Calculated properties

MACE-MPA-0 (machine-learned potential) predicts that Sc2WN2O2 (P-6m2) has a V/N of 12.5 Å³ per atom.
CHGNet 0.3.0 (machine-learned potential) predicts that cubic Laves phase TiCo₂ has a V/N of 12.2 Å³ per atom. Measurements on TiCo2 (Fd-3m) find a volume of 12.55 Å³/atom (diffraction).
DFT-PBE gives Dy₆Fe₂Al (Immm, No. 71) a V/N of 24.8 Å³ per atom.
MEAM (force field) predicts that MnFeNi₆ (Fm-3m, No. 225) (-1.5% isotropic strain within the (001) plane) has a V/N of 11.1 Å³ per atom.